* Fe [Fm-3m]: PBEsol (remark: doubtful) bulk modulus B 318 GPa [experimental value: Fe (Im-3m): bulk modulus 160 GPa (approximate)]
* SiO2 [C2]: PBE effective mass of electrons 0.54 m₀ [experimental value: SiO2 (amorphous): electron mass 0.5 m_e (film, tunnelling effective mass, thermally grown thin oxide, Fowler-Nordheim tunnelling)]
* SiC [Amm2], ε_biax = +3% in the (001) plane: Tersoff (force field) frequency of the lowest Γ-point optical mode (negative values denote imaginary frequencies) 273.8 cm⁻¹
* Na2Be3S4 [P-6m2]: PBE (remark: doubtful) C33 40.95 GPa, C44 7.90 GPa, Hill-averaged Poisson ratio 0.273
* Ga4C [R-3m]: r2SCAN V/N 18.6 Å3/atom
* Sc2Ge2Se5 [P-3m1]: PBE+D2 orientationally averaged effective hole mass (harmonic average) 0.775 m₀
* V3InN4 [Pm-3m]: MACE-MPA-0 (machine-learned potential) (remark: not the ground state; without LO-TO splitting) maximum zone-center phonon frequency (no LO-TO splitting) 552 cm⁻¹
* Ga6P5As [P-4m2]: GLLB-SC (remark: doubtful) effective mass of electrons 0.32 m₀
* SrSnHf2O6 [P4/mmm]: SevenNet-l3i5 (machine-learned potential) C44 58.30 GPa, Hill-averaged Poisson ratio 0.291, polycrystalline longitudinal elastic wave velocity vl 5.928 km s⁻¹, aggregate shear-wave velocity VS 3.220 km s⁻¹, θD from the mean sound velocity 441.6 K
* chalcopyrite ZnSiAs2: WC computed minimum direct band gap 1.037 eV [experimental value: smallest direct gap 2.12 eV (300 K, reflectance spectra)]
* KLiPdBr4 [Pmmm]: PBE (remark: without LO-TO splitting) maximum zone-center phonon frequency (no LO-TO splitting) 251 cm⁻¹
* TaNbO5 [Pmc21], ε_biax = +1.5% in the (010) plane: r2SCAN computed bandgap 3.09 eV
* Mg5Zn3O8 [R3m], ε_biax = +1% in the (0001) plane: rigid-ion Morse (force field) strain-induced change in total energy 2.167 meV/atom, average in-plane stress (tensile positive) 3.628 GPa
* GeSc2Se2Te2 [Imm2], -1% uniaxial strain along [010]: PBEsol strain-induced change in total energy 1.370 meV/atom, uniaxial stress (+ tensile, − compressive) -1.582 GPa
* In [I4/mmm]: MACE-MPA-0 (machine-learned potential) (remark: doubtful) V/N 27.2 Å3/atom [experimental value: volume 26.02 Å³/atom (diffraction)]
* Ba2ZrSnO6 [P4/mmm], +0.5% uniaxial strain along [100]: WC V/N 14.6 Å3/atom